Computed values

1. Al4Ho5 (space group P63/mcm, #193): the Hubbard-I limit (on PBEsol, with multiplets scaled to measurement) f ion's valence in the Hubbard-I limit 3, energy to bring an electron from the filled bands into the f shell, in the Hubbard-I limit 2.4 eV
2. HoHg3 (space group P63/mmc): the Hubbard-I limit (on PBEsol, with multiplets scaled to measurement) f ion's valence in the Hubbard-I limit 3, energy to bring an electron from the filled bands into the f shell, in the Hubbard-I limit 1.7 eV